Calculated properties

GaInO3 (Cm) by DFT (PBE) => mass density 6.162 g cm⁻³, mean nearest-neighbour distance 1.977 angstrom, lattice constant a 12.53 angstrom, lattice constant b 3.226 angstrom, c lattice constant 6.446 angstrom, ∠(a, c) of the conventional cell 105.8 deg
tin monoxide (Pmn21) by PBE+D3(BJ) => mass density 6.032 g cm⁻³, mean nearest-neighbour distance 2.153 angstrom, lattice constant a 3.351 angstrom, lattice constant b 5.721 angstrom, c lattice constant 3.869 angstrom, smallest separation between any tin atom and another atom 2.153 angstrom [measured: SnO (tetragonal, P4/nmm): density = 6.45 g/cm³ (298 K)]
Al2HfCN2 (I4/mmm) by DFT (PBEsol) => mass density 7.506 g cm⁻³, mean nearest-neighbour distance 1.992 angstrom, lattice constant a 3.117 angstrom, c lattice constant 12.41 angstrom, mean distance between the aluminum site and the 6 closest atoms 2.141 angstrom
TaNbSe5 (Pmm2) by DFT (PBEsol) => mass density 5.141 g cm⁻³, mean nearest-neighbour distance 2.381 angstrom, lattice constant a 4.747 angstrom, lattice constant b 15.29 angstrom, c lattice constant 5.951 angstrom, mean distance between the Se site and its first-shell neighbors 2.605 angstrom
MnHfO2Br2 (Cmm2) by rev-vdW-DF2 => mass density 5.801 g cm⁻³, mean nearest-neighbour distance 2.256 angstrom, lattice constant a 7.142 angstrom, lattice constant b 7.932 angstrom, c lattice constant 8.594 angstrom, mean distance between the hafnium site and the 4 closest atoms 2.053 angstrom
InGa3Sb4 (P3m1) by DFT (PBE) => mass density 5.322 g cm⁻³, mean nearest-neighbour distance 2.718 angstrom, lattice constant a 4.458 angstrom, c lattice constant 29.41 angstrom, mean distance between the antimony site and the 4 closest atoms 2.740 angstrom
BeTiN2 (P-6m2) by PBE+D3(BJ) => mass density 3.192 g cm⁻³, lattice constant a 3.133 angstrom, c lattice constant 5.197 angstrom, mean distance between the titanium site and the 3 closest atoms 1.809 angstrom
CoPd3Si4 (Pm) by DFT (PBEsol) => mass density 7.425 g cm⁻³, mean nearest-neighbour distance 2.353 angstrom, lattice constant a 5.469 angstrom, lattice constant b 3.342 angstrom, c lattice constant 6.003 angstrom, ∠(a, c) of the conventional cell 90.32 deg
LuAP (R32) by DFT (PBE) => mass density 7.354 g cm⁻³, mean nearest-neighbour distance 2.012 angstrom, lattice constant a 5.297 angstrom, c lattice constant 13.94 angstrom, mean distance between the lutetium site and the 6 closest atoms 2.234 angstrom [measured: LuAlO3 (perovskite, Pnma): density = 8.34 g/cm³ (single crystal)]
germanium (P63/mmc) by DFT (PBEsol) => mass density 6.549 g cm⁻³, mean nearest-neighbour distance 2.927 angstrom, lattice constant a 2.927 angstrom, c lattice constant 9.930 angstrom, mean distance between the germanium site and the 12 closest atoms 2.965 angstrom [measured: Ge (diamond cubic, Fd-3m): density = 5.36 g/cm³]
tin monosulfide (P4/nmm) by rev-vdW-DF2 => mass density 4.975 g cm⁻³, mean nearest-neighbour distance 2.741 angstrom, lattice constant a 4.894 angstrom, c lattice constant 4.202 angstrom, mean distance between the sulfur site and the 4 closest atoms 2.741 angstrom [measured: SnS (orthorhombic, Pnma): density = 5.2 g/cm³]
B1 terbium arsenide, under biaxial strain of -2.25% in the (001) plane by DFT (PBEsol) => mass density 8.486 g cm⁻³, mean nearest-neighbour distance 2.815 angstrom, minimum first-shell coordination distance d_min of Tb 2.815 angstrom, longest Tb bond length in the first coordination shell 2.888 angstrom, strain along the (001) plane normal 0.307 %
RbSbO2 (C2/c) by DFT (PBEsol) => mass density 4.794 g cm⁻³, mean nearest-neighbour distance 2.190 angstrom, lattice constant a 7.971 angstrom, lattice constant b 8.911 angstrom, c lattice constant 5.603 angstrom, ∠(a, c) of the conventional cell 123.6 deg
RuBi2FeO6 (R3) by DFT (PBEsol) => mass density 9.200 g cm⁻³, mean nearest-neighbour distance 2.069 angstrom, lattice constant a 5.618 angstrom, c lattice constant 13.29 angstrom, mean distance between the ruthenium site and the 6 closest atoms 2.023 angstrom
TaLi2 (Cmmm) by DFT (PBEsol) => mass density 6.094 g cm⁻³, mean nearest-neighbour distance 2.686 angstrom, lattice constant a 2.788 angstrom, lattice constant b 14.77 angstrom, c lattice constant 5.156 angstrom, mean distance between the lithium site and the 12 closest atoms 2.982 angstrom
ruthenium aluminide (P-6m2) by DFT (PBEsol) => mass density 7.755 g cm⁻³, mean nearest-neighbour distance 2.547 angstrom, lattice constant a 2.855 angstrom, c lattice constant 3.885 angstrom, mean distance between the ruthenium site and the 12 closest atoms 2.701 angstrom [measured: RuAl (CsCl type (B2), Pm-3m): density = 7.87 g/cm³ (theoretical density)]
CdCo3O4 (Cm) by DFT (PBEsol) (remark: not the ground state) => mass density 6.094 g cm⁻³, mean nearest-neighbour distance 1.947 angstrom, lattice constant a 10.65 angstrom, lattice constant b 6.442 angstrom, c lattice constant 7.643 angstrom, ∠(a, c) of the conventional cell 132.8 deg
Fe2NiPtB4 (Pm) by DFT (PBEsol) => mass density 10.10 g cm⁻³, mean nearest-neighbour distance 1.971 angstrom, lattice constant a 3.972 angstrom, lattice constant b 3.111 angstrom, c lattice constant 5.439 angstrom, ∠(a, c) of the conventional cell 91.01 deg
lithium indium oxide (P-6m2) by DFT (PBE) => mass density 5.011 g cm⁻³, mean nearest-neighbour distance 2.112 angstrom, lattice constant a 3.731 angstrom, c lattice constant 4.225 angstrom, mean distance between the indium site and the 4 closest atoms 2.134 angstrom
LiAlAs2O7 (C2) by DFT (PBEsol) => mass density 4.093 g cm⁻³, mean nearest-neighbour distance 1.738 angstrom, lattice constant a 6.586 angstrom, lattice constant b 8.048 angstrom, c lattice constant 4.669 angstrom, ∠(a, c) of the conventional cell 104.1 deg [measured: a = 6.583, b = 8.007, c = 4.635 Å (single crystal, 293 K, single-crystal X-ray diffraction, on the paper's own axes); LiAlAs2O7 (monoclinic): density = 4.146 g/cm³ (calculated from lattice parameters, X-ray)]
ZrNb2N3 (P-3m1) by r2SCAN meta-GGA => mass density 7.926 g cm⁻³, mean nearest-neighbour distance 2.225 angstrom, lattice constant a 3.163 angstrom, c lattice constant 7.715 angstrom, mean distance between the zirconium site and the 6 closest atoms 2.264 angstrom
GeC2O6 (C222) by r2SCAN meta-GGA => mass density 3.390 g cm⁻³, mean nearest-neighbour distance 1.418 angstrom, lattice constant a 4.440 angstrom, lattice constant b 8.260 angstrom, c lattice constant 5.146 angstrom, mean distance between the carbon site and the 4 closest atoms 1.389 angstrom
Sr2MnSnO6 (I4/m) by DFT (PBEsol) => mass density 6.141 g cm⁻³, mean nearest-neighbour distance 2.052 angstrom, lattice constant a 5.501 angstrom, c lattice constant 7.950 angstrom, mean distance between the manganese site and the 6 closest atoms 1.909 angstrom
AgAu2In (F-43m) by DFT (PBEsol) => mass density 14.25 g cm⁻³, mean nearest-neighbour distance 2.858 angstrom, lattice constant a 6.599 angstrom, mean distance between the indium site and the 8 closest atoms 2.858 angstrom
HFeO2 (Cm) by DFT (PBEsol) => mass density 4.091 g cm⁻³, mean nearest-neighbour distance 1.383 angstrom, lattice constant a 5.304 angstrom, lattice constant b 2.969 angstrom, c lattice constant 4.872 angstrom, ∠(a, c) of the conventional cell 109.9 deg [measured: HFeO2 (orthorhombic): density = 4.28 g/cm³]
rock-salt SnSb (Fm-3m), +0.5% uniaxial strain along [001] by r2SCAN meta-GGA => mass density 6.878 g cm⁻³, mean nearest-neighbour distance 3.067 angstrom, minimum first-shell coordination distance d_min of Sb 3.067 angstrom, longest Sb bond length in the first coordination shell 3.085 angstrom, average lateral strain -0.071 % [measured: unstrained SnSb (B1, Fm-3m): density = 6.94 g/cm³]
Re4Se5Te3 (P3m1) by PBE+D3(BJ) => mass density 10.07 g cm⁻³, mean nearest-neighbour distance 2.583 angstrom, lattice constant a 3.351 angstrom, c lattice constant 25.81 angstrom, mean distance between the rhenium site and the 6 closest atoms 2.594 angstrom
InLiO (Pmmm), at 9 GPa by DFT (PBEsol) => mass density 6.350 g cm⁻³, mean nearest-neighbour distance 2.082 angstrom, mean distance between the lithium site and the 2 closest atoms 2.028 angstrom
Sr6SiGeO2 (Pmma), Pmma configuration, 67% heteroatomic pairs by DFT (PBE) => mass density 4.170 g cm⁻³, mean nearest-neighbour distance 2.688 angstrom, lattice constant a 10.17 angstrom, lattice constant b 7.160 angstrom, c lattice constant 7.201 angstrom
Ag2LiScCl6 (Fm-3m) by r2SCAN meta-GGA => mass density 3.474 g cm⁻³, mean nearest-neighbour distance 2.622 angstrom, lattice constant a 9.720 angstrom, mean distance between the silver site and the 12 closest atoms 3.437 angstrom
ZrWCu6 (Pmm2) by DFT (PBE) => mass density 9.911 g cm⁻³, mean nearest-neighbour distance 2.578 angstrom, lattice constant a 4.323 angstrom, lattice constant b 5.726 angstrom, c lattice constant 4.442 angstrom, mean distance between the tungsten site and the 12 closest atoms 2.656 angstrom
Cd2AsCl (P3m1) by PBE+D3(BJ) => mass density 4.766 g cm⁻³, mean nearest-neighbour distance 2.620 angstrom, lattice constant a 4.462 angstrom, c lattice constant 6.774 angstrom, mean distance between the chlorine site and the 3 closest atoms 2.792 angstrom